Computed values

Compound	Space group	System	Functional	Average volume per atom [Å3/atom]	measured
AlB2-type YSi$_{2}$	-	-	PBEsol	19	volume = 17.53 Å³/atom (diffraction)
alpha-WC	-	+1.5% (10-10) biaxial strain	PBEsol	11	unstrained WC (P-6m2): volume = 10.38 Å³/atom (300 K, diffraction)
cubic BAs	F-43m	at 5 GPa	MACE-MPA-0 (machine-learned potential)	14	BAs (F-43m) at ambient pressure: volume = 13.63 Å³/atom (diffraction)
alpha-Sn	-	at p = 4 GPa	GFN1-xTB (tight binding)	32	Sn (Fd-3m) at ambient pressure: volume = 34.19 Å³/atom (diffraction)